Calculated properties

Within DFT-r2SCAN, HfO6PtSr2 [#12] is found to have a mean distance from Sr to its 5 nearest neighbours of 2.619 Å. Within DFT-r2SCAN, B1 cesium fluoride is found to have a calculated smallest direct gap of 6.203 eV. Cd2SSe [Cm] was studied in M06-SX, where its calculated band gap equals 1.85 eV. Within GAM, Li3Se2Te2V [#35] (remark: without LO-TO splitting) is found to have a top optical phonon of 390 cm⁻¹. Within DFT-r2SCAN, ordered Mg0.5Cd0.5Cu [#225] (keeping the MgCu2In lattice) is found to have a density of states within about 0.2 eV of the Fermi level of 0.262 states/eV per atom and a mean Fermi velocity of 13.02 10⁵ m/s. Within r2SCAN+SOC, CaIr2Ti2 [#139] (under an applied pressure of 7.5 GPa) is found to have a density of states within about 0.2 eV of the Fermi level of 0.647 states/eV per atom. AgCaClSe [#166] was studied in revPBE0, where its calculated smallest direct gap equals 3.375 eV. Ag2ScF5 [Immm] was studied in DFT-PBEsol, where its static permittivity equals 10.8. anti-ThCr2Si2-type BiLa2O2 ((001) biaxial strain, ε = +1.6%) was studied in DFT-HSE06, where its density of states within about 0.2 eV of the Fermi level equals 0.134 states/eV per atom, its energy relative to the unstrained cell equals 5.291 meV/atom and its mean in-plane stress, positive in tension equals 2.177 GPa. Within AM05, AlNiZn [#47] (remark: doubtful: it includes the strain energy of another functional's geometry) is found to have an energy of formation of -0.29 eV per atom. AlLuO7Si2 [#5] was studied in r2SCAN+D3(BJ)-ATM, where its static permittivity equals 10.2. Within TASK, NbTe2Br2 [P-1] is found to have a calculated band gap of 0.89 eV. Within DFT-r2SCAN, CGe3Si4 [#38] (under an applied pressure of 12 GPa) is found to have a lattice constant a of 3.606 Å, a lattice constant b of 7.229 Å, a lattice constant c of 10.23 Å, a density of 4.263 g/cm³, a mean distance to the nearest neighbour of 2.101 Å and a shortest distance from Si to its first shell of neighbours of 1.920 Å. TeYZr [#129] was studied in DFT-PBEsol, where its volume equals 24.1 Å³ per atom. Within PET-OMat-S (machine-learned potential), B2AsP [R3m] (4 + 4 superlattice) is found to have a volume of 12.9 Å³ per atom. Within DFT-HSE06, Lu2SnN [R-3m] is found to have a density of states within about 0.2 eV of the Fermi level of 0.197 states/eV per atom and a mean Fermi velocity of 7.570 10⁵ m/s. Within DFT-PBEsol, Ba2Bi2O2S3 [#12] ((100) biaxial strain, ε = -2.25%) is found to have a volume of 23.3 Å³ per atom. F6FeNO2 [#65] (under an applied pressure of 6 GPa) was studied in r2SCAN+D3(BJ), where its net moment equals 0.30 μB per atom. Within DFT-r2SCAN, C4Hf2SiTi [#156] (under an applied pressure of 4 GPa) is found to have a volume of 13.5 Å³ per atom. AgAuIn2 [#38] (keeping the AgZnIn2 lattice) was studied in mBEEF, where its density of states within about 0.2 eV of the Fermi level equals 0.330 states/eV per atom. zinc sulphide (ZnS) [#160] (+4.5% (0001) biaxial strain, out-of-plane dimension fixed) was studied in PET-OMAD-S (machine-learned potential), where its energy relative to the unstrained cell equals 39.86 meV/atom and its mean in-plane stress, positive in tension equals 6.702 GPa. Within DFT-PBEsol, CoIn2 [I4/mcm] is found to have a lowest optical phonon at the zone centre (negative if imaginary) of 42.91 cm⁻¹, a resistivity from phonons at 300 K (in the basal plane) of 9.152 μΩ cm, a resistivity from phonons at 300 K (along c) of 19.09 μΩ cm, an electron-phonon coupling constant λ of 0.331 and an electrons' mean free path at 300 K of 10.72 nm. Within PBE0-1/3+SOC, CsRbNa2Ti2O6 [Amm2] is found to have a calculated band gap of 6.93 eV. Ta3W [P4/mmm] was studied in DFT-r2SCAN, where its elastic constant C13 equals 181.2 GPa, its elastic constant C33 equals 330.0 GPa, its elastic constant C44 equals 77.93 GPa, its Poisson's ratio (Hill average) equals 0.350, its longitudinal speed of sound in a polycrystal equals 4.384 km/s and its transverse speed of sound in a polycrystal equals 2.108 km/s. Zr2As [I4/mmm] was studied in DFT-HSE06, where its volume equals 19.5 Å³ per atom. Within DFT-r2SCAN, AlCaCo3Zn [#10] (remark: without LO-TO splitting) is found to have a top optical phonon of 361 cm⁻¹. GeK2MgS3Se [#8] was studied in vdW-DF2, where its energy of mixing from K2MgGeSe4 and K2MgGeS4 in the I-42m structure equals 4.885 meV/atom. Within DFT (LDA), ordered In0.5Al0.25Ga0.25As0.5Sb0.5 [#6] is found to have a volume of 27.7 Å³ per atom. ordered Mg0.5Hg0.5Se [#31] was studied in DFT-HSE06 (remark: without LO-TO splitting), where its top optical phonon equals 261 cm⁻¹. Within rVV10, Bi2Te3-type indium(III) telluride (uniaxial [11-20] strain of +4.5%) (remark: without LO-TO splitting) is found to have a top optical phonon of 130 cm⁻¹. Within CHGNet 0.3.0 (machine-learned potential), indium(III) oxide (In2O3) [#60] (uniaxial [010] strain of -1.5%) is found to have a volume of 12.8 Å³ per atom. When unstrained In2O3 (R-3c) is measured, the volume is 12.61 Å³/atom (diffraction). Within DFT-HSE06, magnesium boron nitride (Mg3BN3) [#123] ((001) biaxial strain, ε = -2%) is found to have a calculated smallest direct gap of 1.710 eV.